Simulation summary

According to PBE, a face-centered cubic Cu(110) slab (thickness t = 5.0 Å) has a work function of 4.1 eV. Experiment gives the (110) surface of Cu (Fm-3m) a work function of 4.43 eV (fcc, (110) face, UPS secondary electron cutoff).
According to PBEsol, a Mn<sub>3</sub>As<sub>2</sub>(010) slab (C2/m, #12) (thickness t = 6.9 Å) has a work function of 4.5 eV.
At the vdW-DF2 level, a HfN(10-10) slab (P6<sub>3</sub>/mmc, #194) (thickness t = 5.5 Å) shows a work function of 3.6 eV. In the lab, HfN (Fm-3m) shows a work function of 3.7 eV.
At the r2SCAN level, an AlCoMnSi(110) slab (F-43m, #216) (thickness t = 7.9 Å) (remark: doubtful) shows a work function of 4.8 eV.
According to PBE, In-site Sn (Sn<sub>In</sub>) (site 3 of 3) in a sheet of GaIn<sub>3</sub>Se<sub>4</sub> (8.33% Sn substitution) has a work function of 4.1 eV.
According to LDA, a beta-Hg(101) slab (thickness t = 12.5 Å) has a work function of 3.4 eV. As measured, Hg (solid) has a work function of 4.49 eV (bulk, stated for liquid or solid).
At the LDA level, a sheet of GeSb2Te4 (R3m) (2 layers) (remark: doubtful) shows a work function of 4.5 eV.
According to LDA, the (001) surface of FeB4 (Pnnm) (7.5 Å film) (remark: doubtful) has a work function of 5.6 eV.
At the vdW-DF2 level, a PdSeS(010) slab (P2<sub>1</sub>/c, #14) (thickness t = 11.4 Å) shows a work function of 5.0 eV.
According to PBE, a slab model of the (001) surface of PtZn (~7 Å thick, outermost Pt replaced by Al) has a work function of 4.2 eV.
According to PBE, Te-site Br (Br<sub>Te</sub>) (next to 6 Bi) in a sheet of GeBi<sub>2</sub>Te<sub>4</sub> (in-plane strain ε<sub>xx</sub> = ε<sub>yy</sub> = +3%, 25% Br) (remark: doubtful) has a work function of 3.9 eV.
At the PBE level, a slab model of the (10-10) surface of TaN (~8 Å thick) shows a work function of 4.3 eV.
According to WC, a NbTiO<sub>4</sub>(100) slab (I-4m2, #119) (thickness t = 3.9 Å) has a work function of 4.0 eV.
At the LDA level, a TaZrC<sub>2</sub>(11-20) slab (R-3m, #166) (thickness t = 9.6 Å) shows a work function of 3.6 eV.
At the PW91 level, a B20 CoSi(001) slab (thickness t = 4.4 Å) shows a work function of 4.7 eV. Experimentally, CoSi (P213) has a work function of 4.87 eV (polycrystal).
At the rev-vdW-DF2 level, an atomically thin sheet of SnTaS<sub>3</sub>Se (Pm, #6) (1L) (remark: doubtful) shows a work function of 5.5 eV.
At the PW91 level, a (001) film of TiCu (about 12 Å thick) shows a work function of 4.2 eV.
At the PBE+rVV10L level, As-site Si (Si<sub>As</sub>) (6-fold site) in a sheet of As<sub>2</sub>Te<sub>3</sub> (1 out of 12) shows a work function of 4.4 eV.
According to PBE+D3, an In<sub>2</sub>Na(10-11) slab (P6/mmm, #191) (thickness t = 5.5 Å) has a work function of 3.4 eV.
At the r2SCAN level, an atomically thin sheet of GeSb<sub>2</sub>Se<sub>2</sub>Te<sub>2</sub> (R3m, #160) (number of layers: 2) (remark: doubtful) shows a work function of 6.0 eV.
At the revPBE level, a CoP(001) slab (Pnma, #62) (thickness t = 5.5 Å) shows a work function of 5.1 eV.
According to revPBE, the (11-20) surface of MoRu (P-6m2) (12.3 Å film) has a work function of 4.1 eV.
According to PW91, a CuTa<sub>3</sub>(111) slab (Pm-3m, #221) (thickness t = 7.0 Å) has a work function of 4.4 eV.
According to LDA, an atomically thin sheet of TaTe<sub>2</sub> has a work function of 5.1 eV.
At the PBEsol level, a slab model of the (001) surface of FeB (~8 Å thick, outermost Fe replaced by Co) shows a work function of 5.1 eV.
At the PBE+D3(BJ) level, a sheet of NbSSe (R3m) (4 layers) (remark: doubtful) shows a work function of 5.6 eV.
According to PBE, a Ta<sub>3</sub>CN<sub>2</sub>(010) slab (Ama2, #40) (thickness t = 9.0 Å) has a work function of 4.7 eV.
At the HSEsol level, a slab model of the (001) surface of SnSrP (thickness t ≈ 9 Å (ordered-cell indices), Pb substitution at the outermost Sn sites) (remark: doubtful: this k-mesh is coarse for a metal) shows a work function of 4.3 eV.
According to PBE+rVV10L, a RhLi<sub>4</sub>H<sub>4</sub>(001) slab (I4/m, #87) (thickness t = 6.1 Å) has a work function of 3.2 eV.
According to LDA, the (100) surface of TaNiAl2 (I-4m2) (3.8 Å film) has a work function of 3.9 eV.
According to PBE+D3(BJ), a sheet of Sr2CuO2I2 (I4/mmm) (3 layers) has a work function of 6.0 eV.
At the PBE level, a Cu<sub>3</sub>AgPt(11-20) slab (R3m, #160) (thickness t = 4.1 Å) shows a work function of 4.6 eV.